DFT results

Co5Sn7 (space group I4mm); derived from a Pourbaix diagram (r2SCAN, with tabulated energies of ions and oxides); largest driving force per Co atom to decompose in water at pH 14 from −0.2 to 0.2 V: 2.769 eV